ZrNbFe2P2 (Pmn21) / r²SCAN / density of states N(E) averaged over approximately EF ± 0.4 eV 0.585 states/eV per atom
CuP2U (I4/mmm, tetragonal), As_P (4-fold site), 25% As / GGA-PBEsol / a-axis length 3.780 Å / c 18.21 Å / average bond length at the dopant site (4 nearest neighbors) 2.479 Å / volumetric strain based on volume per atom 3.185 %
CdPb2S2Se (I4/mmm, tetragonal), Bi_Pb, 1 in 10 / PET-OMat-S (machine-learned potential) / substitutional energy 0.57 eV
L21 Au2GdIn, neutral v_Au, 32-atom cell / r²SCAN / density of states N(E) averaged over approximately EF ± 0.4 eV 0.409 states/eV per atom / spin polarization near EF -11.40 % / net spin magnetic moment per cell 57.58 μ_B / largest on-site spin moment 6.831 μ_B
GaBAs2 (P3m1), (11-20) surface, 11.0 Å film / r²SCAN / ionisation energy 4.75 eV
sodium tetrafluoroaluminate (NaAlF4) (Cmcm, orthorhombic), (110) surface plane, 3.5 Å film / r²SCAN / CBM depth below vacuum 1.61 eV
As3GaIn2 (Pm, monoclinic) / OFR2 (remark: doubtful: the k-points may have missed a band edge, or a crossing of bands) / calculated HOMO-LUMO energy gap ΔEHL 0.036 eV
NbP8V (C2, monoclinic) / PET-OMAD-S (machine-learned potential) / polycrystalline transverse sound velocity 4.402 km/s / Debye temperature from elastic wave velocities 574.2 K
Cd4Se7TeZn4 (P3m1, trigonal), neutral v_Se (site 6 of 7), 48-atom cell, from the pure elements / GAM (remark: doubtful: it includes the strain energy of another functional's geometry) / E_f 2.70 eV
Cd2HgO3 (R-3m), (10-10) surface, 3.9 Å film / LDA / density of states N(E) averaged over approximately EF ± 0.2 eV 0.381 states/eV per atom
Fe9Pd2Pt (P-3m1, trigonal) / MACE-MPA-0 (machine-learned potential) / bulk modulus B 148 GPa
Cu2La2P3 (P-1, triclinic), S_P (8-fold site), 1 in 12 / r²SCAN / substitutional energy -0.84 eV
(10-11)-oriented Sn4Ti6Y surface (R-3m, rhombohedral), 4.8 Å film / PET-OMat-S (machine-learned potential) / surface formation energy 1.35 J/m2
(110)-oriented AuC2Cs surface (P4/mmm, tetragonal), 13.4 Å film / optB88-vdW / ionisation energy 4.72 eV
(11-20)-oriented CoIr3Ru3 surface (R3m, rhombohedral), 4.0 Å film / PET-OMat-S (machine-learned potential) / surface formation energy 2.76 J/m2
(110)-oriented β-NOTa surface (P2_1/c, monoclinic), 10.5 Å film / GGA-PBEsol / calculated direct band gap 1.741 eV [experimental value: bulk NOTa (P21/c): smallest direct gap = 2.67 eV (powder, optical)]